Compound, Symmetry, System, Functional, Remark, Result, measured
PdAu2Sn6, -, "(100)-oriented film, around 10 Å in thickness, indices relative to the ordered structure's axes", LDA, -, calculated energy gap 0.00 eV, -
NiAs-type AlAs, -, "Ge dopant on an Al site (GeAl), substituted fraction x = 1/24", GGA-PBEsol, -, DOS within ~0.4 eV of E_F 0.258 states/eV per atom, -
VPO5, P4/nmm, "two-dimensional crystal, 1L nanosheet", r²SCAN, -, ionization energy 8.01 eV, -
CaAuSb, -, "(10-10)-oriented film, ca. 8 Å thick, outermost gold exchanged for silver", GGA-PBEsol, -, mean nearest-neighbour distance 2.831 angstrom; out-of-plane distance between the outermost atoms 6.721 angstrom; distance from a substituent to the closest unsubstituted atom of the slab 2.682 angstrom, -
HfZrCN, P4mm, "neutral N on the C site (NC) (next to 4 Hf and 2 Zr), simulation box of 48 atoms", vdW-DF3-opt1, -, DOS within ~0.4 eV of E_F 0.245 states/eV per atom, -
MnCr2GeS6, R3, "neutral Cu at an interstitial site (Cu(i)), 30 atoms per supercell, pure elements as reference", r2SCAN+rVV10, -, ΔE_f 0.26 eV, -
Ba2CaRuO6(110) surface, Fm-3m, film thickness 8.8 Å, HISS, not the ground state, maximum local spin moment 1.961 Bohr magnetons, -
Ni3N, P6322, "Al substituting for Ni, 1 in 18", MACE-MPA-0 (machine-learned potential), -, ΔE_sub -1.23 eV, -
SnGe11, P-4m2, "P dopant on a Ge site (PGe) (site 1 of 6), substituted fraction x = 1/44", r2SCAN+D3(BJ)-ATM, doubtful: it includes the strain energy of another functional's geometry, ΔE_sub 0.51 eV, -
La3In5, Cmcm, -, HSE, -, DOS within ~0.4 eV of E_F 0.567 states/eV per atom, -
Nb6WCN6, P3m1, "Ta dopant on a Nb site (TaNb) (site 2 of 6), with 5.56% tantalum", HSE, -, DOS within ~0.4 eV of E_F 0.089 states/eV per atom, -
NbW2MoB4, Amm2, "Al dopant on a B site (AlB) (site 1 of 3), substituted fraction x = 1/12", r²SCAN, -, ΔE_sub 2.92 eV, -
AlB2-type ZrB2(10-11) surface, P6/mmm, film thickness 10.8 Å, r2SCAN+SOC, -, calculated energy gap 0.00 eV, -
GaAlAs2, P3m1, "neutral Al-site vacancy (VAl) (site 2 of 3), simulation box of 48 atoms", r²SCAN, -, "avg. 1NN radial relaxation around the defect (+ outward, − inward) -0.042 angstrom; largest host-atom relaxation distance 0.064 angstrom", -
Ga2Al3N5, I-4m2, "Pb dopant on an Al site (PbAl) (site 1 of 2), substituted fraction x = 1/15", r2SCAN+rVV10, -, calculated widest band gap in the vicinity of the Fermi level 2.018 eV; calculated energy separation between the highest filled and lowest empty states 0.251 eV, "Ga2Al3N5 (alloy, P63mc): band gap 5.0 eV (film, 10 K, band-edge photoluminescence peak)"
D019 MoCo3, P63/mmc, "Al dopant on a Mo site (AlMo), with 25% aluminum", PBEsol+DMFT, -, long-time d-shell moment in the paramagnet (maximum over sites) 0.300 Bohr magnetons; largest equal-time local magnetic moment of any d shell 1.772 Bohr magnetons, -